Simulation summary

crystal  space group  system  functional  remark  result  measured
monoclinic Hf₂Se₈TaTi  P2/m, no. 10  Nb on the Hf site (site 1 of 2), 1-in-4 replacement  r2SCAN+D3(BJ)  -  density of states within about 0.4 eV of the Fermi level 0.411 states/eV per atom  -
LaY2In9  P4/mmm  Ta substituting for Y, 1 in 4  r2SCAN  -  density of states within about 0.4 eV of the Fermi level 0.435 states/eV per atom  -
triclinic AuBr₂Se₆  P1̄, no. 2  neutral Au self-interstitial, supercell of 27 atoms  r2SCAN+D3(BJ)  doubtful: the average over energy may be far from the value at the Fermi level itself, and can even change the other way  density of states within about 0.4 eV of the Fermi level 0.243 states/eV per atom  -
triclinic Pt₂SnSr₂  P1̄, no. 2  Zr on the Sr site, 1-in-12 replacement  r2SCAN+D3(BJ)+SOC  -  density of states within about 0.4 eV of the Fermi level 0.503 states/eV per atom  -
trigonal NTaV  P3m1, no. 156  neutral N-site vacancy, supercell of 27 atoms  HSE06  -  density of states within about 0.4 eV of the Fermi level 0.438 states/eV per atom  -
hexagonal Mg₅Sr  P6/mmm, no. 191  neutral antisite Mg on the Sr sublattice, supercell of 72 atoms  HSE12s  -  density of states within about 0.4 eV of the Fermi level 0.508 states/eV per atom  -
wüstite (FeO)  -  -  AM05  -  density of states within about 0.4 eV of the Fermi level 0.719 states/eV per atom; spin polarisation near the Fermi level -89.27 %; largest spin moment on one atom 3.437 μB  ordered moment 4.03 μB (for Fe, for the composition Fe₀.₉₉O, at 8 K, by neutron diffraction, on a powder)
P-AlCTi₃  -  Nb on the Al site, 14.3% Nb-doped  r2SCAN+D3(BJ)  -  density of states within about 0.4 eV of the Fermi level 0.585 states/eV per atom  -